- Bi₂Ge₃O₉ (#176): M06-SX theoretical smallest direct gap 4.883 eV
- Cr₂Hf₂C₃ (#160), biaxial ε∥ = +1%, (101̄0) plane: PET-OMat-S (machine-learned potential) energy relative to the unstrained cell 2.744 meV/atom, mean in-plane stress, positive in tension 3.473 GPa
- Pt₂CuAl₄ (#139): r2SCAN (remark: doubtful) elastic constant C12 55.15 GPa
- InSbS2 (R3m): r2SCAN+rVV10 energy of formation -0.35 eV per atom
- BAlPSb (#24): r2SCAN hole mass (harmonic mean over directions) 0.254 m_e, energy relative to the P-4m2 order -27.26 meV/atom
- Mn2In3 (P4/m): MACE-MPA-0 (machine-learned potential) (remark: not the ground state) lowest optical phonon at the zone centre (negative if imaginary) 52.79 cm⁻¹
- InAl₅As₃P₃ (#156), at 1.5 GPa: HSE06 lattice constant a 3.961 Å, lattice constant c 19.47 Å, density 3.561 g/cm³, mean distance to the nearest neighbour 2.397 Å, shortest distance from P to its first shell of neighbours 2.357 Å, longest distance from P to its first shell of neighbours 2.402 Å
- PbSn₄CdSe₆ (#10): PBEsol energy of formation -0.45 eV per atom
- SnPbAs₂ (#160), +2.4% shear, axes [112̄0] and [11̄00]: rVV10 theoretical band gap 0.00 eV
- Y₄P₃Bi (#221), at 0.5 GPa: PBEsol theoretical band gap 0.00 eV
- SnPTe₃ (#11), same cell size and shape as SnAsTe₃: TPSS reflectance at 589 nm 51.99 %, refractive index at 589 nm 3.313, extinction coefficient at 589 nm 3.000, refractive index at 193 nm 0.961, extinction coefficient at 193 nm 1.887
- BeO (Fm-3m): r2SCAN volume 6.0 Å³ per atom [measured: BeO (P63mc): volume 6.90 Å³/atom (diffraction)]
- SrCa2WN4 (Pmn21): mBJ median energy of the optical transitions 7.314 eV
- Zn₇Al (#225): PET-OMAD-S (machine-learned potential) energy of formation 0.02 eV per atom
- NaSbS₂ (sodium antimony disulfide) (#12), biaxial ε∥ = +3%, (001) plane: r2SCAN longest distance from Sb to its first shell of neighbours 3.030 Å, strain normal to the (001) plane -1.281 %
- CuMoFe₂Pt₄ (#123), biaxial ε∥ = -0.75%, (001) plane: r2SCAN net moment 0.91 μB per atom
- Ag₂SnS₂Te (#36): SCAN0 theoretical smallest direct gap 1.998 eV
- Cu₃PSe₄ (copper selenophosphate) (#121): TPSSh volume 20.7 Å³ per atom [measured: Cu3PSe4 (Pmn21): volume 20.39 Å³/atom (diffraction)]
- TiCo₅Ge₄ (#123): PET-OMat-S (machine-learned potential) energy of formation -0.14 eV per atom
- γ''-NbNi₃, +1% [001] uniaxial strain: PBEsol density of states within about 0.2 eV of the Fermi level 0.412 states/eV per atom, mean Fermi velocity 4.063 10⁵ m/s, energy relative to the unstrained cell 0.765 meV/atom, uniaxial stress, positive in tension 2.234 GPa
- SrAlGeH (#156), biaxial ε∥ = +1%, (101̄0) plane: r2SCAN hole mass (harmonic mean over directions) 0.235 m_e, energy relative to the unstrained cell 1.211 meV/atom, mean in-plane stress, positive in tension 1.063 GPa
- KInBiH (#156): rev-vdW-DF2 (remark: doubtful: the gap is so narrow that the bands may be crossed or inverted) theoretical smallest direct gap 0.087 eV
- Ir₅NiSe₈ (#216), same cell size and shape as Co₅NiSe₈: PBEsol+DMFT theoretical band gap 0.00 eV
- NbWNi₂Rh₂ (#44): PBEsol density of states within about 0.2 eV of the Fermi level 1.203 states/eV per atom